Calculated properties

Experimentally, Sr2GaSbO6 (I4/m) has a band gap of 3.52 eV (powder, 295 K, diffuse reflectance). According to G0W0 with spin-orbit coupling, tetragonal double perovskite Sr2GaSbO6 has a calculated energy band gap of 3.85 eV.
According to r2SCAN, the (122) ZnGaAsS surface (Pmn2_1) has a surface energy of 0.62 J/m2.
According to r2SCAN, Sc3O4Br (Cmcm) has a total magnetic moment per atom of 0.00 μB/atom.
According to r2SCAN, Hg16Cd16O31Te (Cm) has a density of 8.69 g/cc, a decomposition energy ΔEd (compound minus competing phases) of 75 meV/atom and a cohesive energy (E_coh) of 2.60 eV per atom.
At the r2SCAN+rVV10 level, the (20-1) LuSb15Br48 surface (Cm) shows a surface energy of 0.14 J/m2.
According to r2SCAN+rVV10, Mg4Hg11MoSe16 (Fmm2) has a density of 6.78 g/cc, a decomposition energy ΔEd (compound minus competing phases) of 133 meV/atom, a cohesive energy (E_coh) of 2.48 eV per atom and a DOS at the Fermi level of 0.08 per eV per atom.
According to r2SCAN, In2TeSe (Pm) has a bulk modulus K of 17 GPa.
As measured, ReSi (P213) has a density of 13.077 g/cm³ (X-ray). According to r2SCAN, ReSi (P2_13) has a density of 13.13 g/cc, a decomposition energy ΔEd (compound minus competing phases) of 52 meV/atom, a cohesive energy (E_coh) of 6.40 eV per atom and a DOS at the Fermi level of 0.62 per eV per atom.
At the r2SCAN, against HSE06's band edges level, Ge-site Fe in GeSiS4 (I-4) shows a donor level below the CBM of 3.08 eV, an EA − EV of 1.26 eV and a depth of the defect's deepest level from the nearer band edge of 1.26 eV.
At the r2SCAN level, the (110) Na3AlAs2 surface (Ibam) shows a surface energy of 0.49 J/m2.
According to r2SCAN+rVV10, Cu3PSe3S (Cm) has a bulk modulus K of 80 GPa.
At the HSE06 level, LiMg2InTe4 (I-42m) shows a calculated direct gap Eg^dir of 2.65 eV, a calculated SOC-corrected band gap of 2.37 eV, a density of 4.20 g/cc and a decomposition energy ΔEd (compound minus competing phases) of 3 meV/atom.
Experiment gives P2O5 (Fdd2) a formation enthalpy of -3096 kJ/mol for P4O10, or -2.292 eV/atom (orthorhombic, 298 K). At the r2SCAN level, P2O5 (Fdd2) shows a formation energy per atom of -2.11 eV per atom.
According to RPBE, the (211) SmPd3S4 surface (Pm-3n) has an energy of carbon adsorption with the revised Perdew–Burke–Ernzerhof (RPBE) functional of 3.34 eV.
At the r2SCAN level, the (114) surface of alpha-CsReO4 (I41/amd) shows a surface energy of 0.14 J/m2.
At the the study of a defect in HSE06 (on r2SCAN's structures) level, F on O's site in RbNb3O8 (P21/m) shows a defect acceptor ionization energy EA − EV calculated with HSE06 of 4.38 eV, a deepest defect level from the nearest band edge (HSE06) of 0.67 eV and a dopant donor level below the CBM (HSE06) of 0.67 eV.
At the r2SCAN+rVV10 level, Pb24NiSn7Te32 (R3m) shows a maximum on-site magnetic moment of 1.28 μB, a magnetic polarization J of 0.00 T and an E(lowest non-FM order) − E(FM) of -4 meV per magnetic atom.
According to r2SCAN+rVV10, against HSE06's band edges, a Zn interstitial in beta-InSe has a donor level below the CBM of 0.28 eV and a depth of the defect's deepest level from the nearer band edge of 0.50 eV.
At the HSE06+D3 level, CuInGeS4 (I-4) shows a volume of 21.4 A^3/atom.
According to r2SCAN+rVV10, the (111) cubic double perovskite Ba2ZnWO6 surface has a surface energy of 1.20 J/m2.
At the r2SCAN level, Ir3InGa2 (P-3m1) shows a volume of 14.9 A^3/atom.
At the r2SCAN, against HSE06's band edges level, Sn-site Bi in ZrSnO4 (Cmmm) shows a donor level below the CBM of 1.77 eV, an EA − EV of 2.13 eV and a depth of the defect's deepest level from the nearer band edge of 1.77 eV.
At the r2SCAN level, zircon-type ScVO4 (I41/amd) shows a clamped-ion dielectric permittivity ε(∞) of 4.67, a wavenumber of the lowest optical phonon at the Γ point of 104 cm⁻¹ and a max. Gamma-point phonon frequency (incl. LO/TO splitting) of 975 cm⁻¹.
At the r2SCAN level, Hf4CN (Imma) shows a total magnetic moment per atom of 0.00 μB/atom.